{"compound": "chalcopyrite MgSiN₂", "experiment": "MgSiN2 (Pna21): smallest direct gap = 6.35 eV (film, optical transmittance)", "method": "HSE06@PBE", "computed smallest direct gap [eV]": 4.974}
{"compound": "tetragonal MgPbO₂", "space_group": "No. 99", "system": "isolated sheet, 4 layers", "method": "HSE06@PBE", "computed smallest direct gap [eV]": 2.929}
{"compound": "tetragonal LiOH", "space_group": "No. 129", "system": "isolated sheet, 3 layers", "method": "HSE06@PBE", "computed smallest direct gap [eV]": 5.524}
{"compound": "rhombohedral ZrSiC₂", "space_group": "No. 160", "system": "(112̄0) slab, 9.9 Å film", "method": "rSCAN", "computed smallest direct gap [eV]": 1.080}
{"compound": "rhombohedral InAlPAs", "space_group": "No. 160", "system": "(112̄0) slab, 4.1 Å film", "method": "HSE06@PBE", "computed smallest direct gap [eV]": 2.713}
{"compound": "MgO", "experiment": "band gap = 8.0 eV (probably optical gap)", "method": "HSE06@PBE", "computed smallest direct gap [eV]": 6.517}
{"compound": "monoclinic YTaO₄", "space_group": "No. 4", "system": "(100) slab, 5.1 Å film", "experiment": "bulk YTaO4 (C2/c): band gap = 5.0 eV (transmittance)", "method": "PBEsol", "computed smallest direct gap [eV]": 3.095}
{"compound": "Ge₄H", "system": "isolated sheet, with Cl for the outermost H", "method": "PBE", "computed smallest direct gap [eV]": 0.267}
{"compound": "BiSbSTe2", "space_group": "R3m", "system": "sheet, 3 layers", "method": "HSE06@PBE", "computed smallest direct gap [eV]": 0.603}
{"compound": "rock-salt PbSe", "system": "(001) slab, 9.2 Å film", "experiment": "bulk PbSe (rocksalt, Fm-3m): smallest direct gap = 0.29 eV (300 K)", "method": "HSE06@PBE", "computed smallest direct gap [eV]": 1.080}
{"compound": "In6Se5S", "space_group": "Cm", "system": "sheet, 1 layer", "method": "PBE+D3(BJ)", "computed smallest direct gap [eV]": 1.732}
{"compound": "chalcopyrite AgInTe₂", "system": "(110) slab, 7.0 Å film", "experiment": "bulk AgInTe2 (I-42d): smallest direct gap = 1.12 eV (300 K, absorption)", "method": "HSE06@PBE", "computed smallest direct gap [eV]": 1.949}
{"compound": "monoclinic BiSb₃Se₂Te₄", "space_group": "No. 8", "system": "isolated sheet, 1 layer", "method": "PBE0@PBE", "computed smallest direct gap [eV]": 1.898}
{"compound": "rhombohedral Ga₂PAs", "space_group": "No. 160", "system": "(112̄0) slab, 9.7 Å film", "experiment": "GaP0.5As0.5 (alloy, F-43m): smallest direct gap = 2.04 eV (polycrystal, 1e+17 carriers per cm³, 300 K, electroreflectance)", "method": "PBE", "computed smallest direct gap [eV]": 1.227}
{"compound": "PbCdS2", "space_group": "R-3m", "system": "(10-10) surface, 3.5 Å film", "method": "PBE0@PBE", "computed smallest direct gap [eV]": 2.256}
{"compound": "Si", "system": "(111) slab, 15.7 Å film, hydrogen-capped", "experiment": "bulk Si (Fd-3m): smallest direct gap = 3.4 eV (300 K)", "method": "HSE06@PBE", "computed smallest direct gap [eV]": 2.367}
{"compound": "monoclinic YGaAlN₃", "space_group": "No. 4", "method": "HSE06@PBE", "computed smallest direct gap [eV]": 3.861}
{"compound": "monoclinic Sn₂S₃Se", "space_group": "No. 12", "system": "isolated sheet, 2 layers", "method": "PBE0", "computed smallest direct gap [eV]": 2.458}
{"compound": "cubic SbNa₃", "space_group": "No. 225", "experiment": "SbNa3 (hexagonal, P63/mmc): band gap = 1.1 eV (n-type photocathode)", "method": "r2SCAN", "computed smallest direct gap [eV]": 1.197}
{"compound": "YInSSe2", "space_group": "R3m", "system": "sheet, 1 layer", "method": "HSE06@PBE", "computed smallest direct gap [eV]": 2.824}
{"compound": "orthorhombic TiO₂", "space_group": "No. 62", "experiment": "TiO2 (anatase, I41/amd): smallest direct gap = 3.5 eV", "method": "LAK", "computed smallest direct gap [eV]": 3.779}
{"compound": "orthorhombic BN", "space_group": "No. 42", "system": "isolated sheet, 2 layers", "experiment": "BN (hexagonal (layered), P63/mmc): smallest direct gap = 6.42 eV (film, 300 K, photocurrent excitation spectroscopy)", "method": "HSE06", "computed smallest direct gap [eV]": 5.753}
{"compound": "SiO₂", "system": "(0001) thin film, about 7 Å thick, with S for the outermost O", "method": "PBE0@PBE", "computed smallest direct gap [eV]": 4.848}
{"compound": "rhombohedral In₄GaP₅", "space_group": "No. 160", "system": "(112̄0) slab, 8.2 Å film", "experiment": "bulk Ga0.2In0.8P (alloy, F-43m): band gap = 1.54 eV (single crystal, 300 K, direct, absorption)", "method": "HSE06+D3(BJ)-ATM", "computed smallest direct gap [eV]": 2.084}